Compound  Space group  Case  Theory  Calculated energy band gap [eV]  measured
C4H8N2O2Se  P-1  (010) biaxial strain, ε = -1%  HSE06+D3  3.42  -
CNH6F  R3m  -  DD-RSH-CAM  11.77  -
Ta3B4  Immm  (001) biaxial strain, ε = -1.2%  SCAN  0.00  -
δ′-NbN  P63/mmc  1.5 GPa, relaxed from the NiAs prototype  HSE06  0.00  NbN (Fm-3m) at ambient pressure: band gap = 0 eV (a metal, no gap)